compound  space group  system  method  remark  calculated bandgap [eV]  experimental value
Al2BiLaO6  R32  at 8 GPa  HSE06@PBE  -  4.06  -
Ta3NbO10  Pm  -3.6% biaxial strain in the (010) plane, other dimensions held  HSE06@PBE  -  3.97  -
Ge2SiN4  P2_1/m  -  r2SCAN+D3(BJ)  -  3.41  -
zinc-blende GaSb  F-43m  -  AM05  -  0.00  band gap 0.68 eV (zinc-blende, direct)
thortveitite-type V2Zn2O7  -  -  GW (G₀W₀@PBE)  -  3.66  -
MgO  Fm-3m  -  DFT-PBE  -  4.79  band gap 8.0 eV (NaCl type)
AlGa2InP4  Amm2  -  GW (G₀W₀@PBE)  -  1.82  -
BiTeCl  P63mc  -  GW (G₀W₀@LDA)  -  1.75  band gap 0.77 eV (an absorption edge that doping may raise slightly, at 5 K, by infrared transmission, on thin flakes)
KLaTi2O6  P4/mmm  -  GW (G₀W₀@PBE)  -  3.31  -
berlinite (AlPO4)  P3121  -  PBE0@PBE  -  8.51  AlPO4 (phase not stated): optical gap 8.1 eV
rutile GeO2  P4_2/mnm  -  DFT-PBEsol  -  1.13  band gap 4.68 eV (rutile)
SnSe2  Fd-3m  on the lattice of SnS2  PBE+D3  -  0.00  unstrained SnSe2 (P-3m1): band gap 1.02 eV
Ga4P2AsSb  Pmm2  -1% biaxial strain in the (100) plane  r2SCAN0  -  2.13  -
SnSi2O6  C2  uniaxially strained by -1.5% along [100]  DFT-HSE06  -  5.25  -
Cs2ZnSeSO6  R-3m  R-3m order with 100% unlike pairs  PBE+D3(BJ)  -  3.31  -
SnAuGd  F-43m  -  DFT-HSE06  -  0.00  -
RuTiBa2O6  P4/mmm  under biaxial strain of +0.5% in the (100) plane  DFT-PBE  -  0.00  -
Al3As2Sb  Cm  on the lattice of Ga3As2Sb  DFT-r2SCAN  -  1.34  -
Al2GaN3  P3m1  -  PBE0@PBE  -  4.97  Al2GaN3 (alloy, P63mc): band gap 4.87 eV (film, optical transmittance and reflectance)
AgH2N  P4_2/ncm  -  PBE+D3(BJ)  -  0.00  -
Ga2AlP3  P3m1  -  PBE+D4  -  1.55  -
Sn3SSe5  P3m1  uniaxially strained by -4.5% along [0001], zero transverse strain  DFT (LDA)  doubtful: the gap is so narrow that the bands may be crossed or inverted  0.07  unstrained Sn3SSe5 (alloy, P-3m1): optical gap 1.41 eV (300 K, piezoreflectance)
SnGeO4  Cmmm  under biaxial strain of +1.5% in the (010) plane  DFT-HSE06  -  1.94  -
Bi2Y2Se3Te3  Cm  under biaxial strain of -3% in the (100) plane  PBE+D3(BJ)  -  0.86  -